First-principles data

When a (101̄0)-oriented surface of chromium gallium carbide MAX phase (12.3 Å thick) is calculated with PBEsol, the computed band gap is 0.00 eV. Experimentally, bulk Cr2GaC (Cr2AlC type, P63/mmc) has a band gap of 0 eV (a metal, no gap).
When the (100) surface of Ni2TlSe2 (space group I4/mmm) (7.6 Å film) is calculated with PBE, the E_surf is 0.37 J/m².
We ran HSE06@PBE on a sheet of 4H-CdI2 (space group P63mc) (3 layers) and found that its electron affinity χ is 3.72 eV.
We ran rev-vdW-DF2 on a neutral Bi self-interstitial in BiSb₃Se₃Te₃ (space group Pm, no. 6) (40-atom simulation cell, with respect to the elemental phases) (remark: doubtful: it includes the strain energy of another functional's geometry) and found that its ΔEf is 2.46 eV.
When the (11-20) surface of Cs2O (space group R-3m) (10.6 Å film) is calculated with PBEsol, the computed lowest direct bandgap is 0.627 eV. As measured, bulk Cs2O (R-3m) has a smallest direct gap of 2.2 eV (powder, 4.2 K, optical absorption).
When a (101̄0)-oriented surface of hexagonal Laves phase CaMg₂ (5.4 Å thick) is calculated with PBEsol, the DOS within ~0.2 eV of EF is 0.862 states/eV per atom.
When Y₂Ge₂O₇ (yttrium digermanate) (space group C2/m, no. 12) is calculated with LDA (remark: doubtful: it includes the strain energy of another functional's geometry), the ΔEf is -2.94 eV per atom.
We ran AM05 on ordered LiTa₀.₅Nb₀.₅O₃ (space group R3, no. 146) and found that its computed largest energy gap near the Fermi level is 3.525 eV and its computed energy of the lowest unoccupied state relative to the highest occupied state is 3.525 eV.
When a (0001)-oriented surface of C40 niobium disilicide (11.0 Å thick) is calculated with r²SCAN, the E_surf is 2.42 J/m².
When BaSrO2 (space group P4/mmm) is calculated with PW91, the harmonic average of the effective mass of holes over crystal directions is 0.968 m0.
When a (100) film of MgF2 (about 9 Å thick, with H for the outermost F) is calculated with HSE06@PBE, the electron affinity χ is 1.75 eV.
We ran RPBE+D3 on the (11-20) surface of wurtzite AlAs (space group P63mc) (8.0 Å film) (remark: doubtful: it includes the strain energy of another functional's geometry) and found that its E_surf is 0.80 J/m².
We ran PBE on the (100) surface of TiSiO4 (space group Cmmm) (12.6 Å film) and found that its electron affinity χ is 6.16 eV.
When a two-dimensional crystal of Janus PtSSe (space group P3m1, no. 156) (number of layers: 2) is calculated with PBE+D3(BJ), the average nearest-neighbor distance is 2.447 angstrom, the z_max − z_min of the atomic positions is 7.406 angstrom and the mean interlayer distance is 4.859 angstrom.
We ran PBE on the neutral Se vacancy (6-fold site) in Ti₃Se₄ (space group P6₃/m, no. 176) (28-atom cell, Se-rich growth conditions) (remark: doubtful: it includes the strain energy of another functional's geometry) and found that its ΔEf is 3.27 eV.
When a (111)-oriented surface of Ir (iridium) (4.5 Å thick) is calculated with PBE, the DOS within ~0.2 eV of EF is 1.510 states/eV per atom.
When Zn substituting for Tl (site 5 of 5) in Li6CdTl5 (space group P3m1) (1 in 15) is calculated with PBEsol, the DOS within ~0.4 eV of EF is 0.322 states/eV per atom.
We ran PBEsol on Ge₂Bi₂S₅ (space group Cm, no. 8) and found that its V/N is 23.9 Å³ per atom.
When a neutral Ta vacancy in TiTa2Ge2Si4 (space group C2) (27-atom cell) is calculated with SCAN, the DOS within ~0.4 eV of EF is 0.322 states/eV per atom.
When a (110)-oriented surface of KAlTi₂O₆ (space group Amm2, no. 38) (4.3 Å thick) is calculated with LDA, the computed band gap is 3.15 eV.
We ran rev-vdW-DF2 on a two-dimensional crystal of Ge₂C₃ (space group R3m, no. 160) (number of layers: 1) and found that its DOS within ~0.2 eV of EF is 0.125 states/eV per atom.
We ran PBEsol on GaAlNAs (space group P3m1, no. 156) and found that its DOS within ~0.4 eV of EF is 0.109 states/eV per atom.
When a Cu atom occupying a Mn lattice site in H₄FeMnO₄ (space group P2/m, no. 10) (1 out of 4) is calculated with r²SCAN+rVV10 (remark: not the ground state), the computed largest energy gap near the Fermi level is 0.644 eV and the computed energy of the lowest unoccupied state relative to the highest occupied state is 0.027 eV.
When a Bi atom occupying a Ge lattice site (site 1 of 2) in Ge₃TiO₈ (space group C2/m, no. 12) (doped with 11.1% bismuth) is calculated with r²SCAN (remark: doubtful), the net spin magnetisation per cell is 0.924 Bohr magnetons.
When a two-dimensional crystal of SnO (tin(II) oxide) (space group Pmn2₁, no. 31) (number of layers: 1) is calculated with PBE+D3(BJ), the average nearest-neighbor distance is 2.148 angstrom, the z_max − z_min of the atomic positions is 2.667 angstrom, the unit-cell parameter a is 3.387 angstrom and the length of lattice vector b is 3.905 angstrom.
We ran r²SCAN on TiMoN (space group P3m1, no. 156) and found that its DOS within ~0.4 eV of EF is 0.447 states/eV per atom.
When YAlO₃ (yttrium monoaluminate) (space group R32, no. 155) is calculated with PBEsol, the V/N is 11.3 Å³ per atom. Experiment gives YAlO3 (P63/mmc) a volume of 12.34 Å³/atom (diffraction).
When ScTaPd₂Sn₂ (space group R3m, no. 160) is calculated with PBE, the bulk modulus K is 119 GPa.
We ran PBE+D3(BJ) on Li4Ag2PbBi (space group R3m) (remark: doubtful: it includes the strain energy of another functional's geometry) and found that its ΔEf is -0.34 eV per atom.
When a Pb atom occupying an Al lattice site in Sc₂AlN₃ (space group Cmc2₁, no. 36) (1 out of 6) is calculated with PBE, the net spin magnetisation per cell is 0.926 Bohr magnetons and the maximum local spin moment is 0.102 Bohr magnetons.
When a Bi atom occupying a Sn lattice site (site 1 of 2) in ordered Sn₀.₇₅Ge₀.₂₅Se₂ (space group P3̄m1, no. 164) (1 out of 9) is calculated with PBE+D3(BJ), the substitution energy E_sub is 0.84 eV.
We ran r²SCAN+D4 on the neutral Bi vacancy in Bi₂Te₃ (dibismuth tritelluride) (space group R3̄m, no. 166) (35-atom cell, Te-rich growth conditions) (remark: doubtful: it includes the strain energy of another functional's geometry) and found that its ΔEf is 1.82 eV.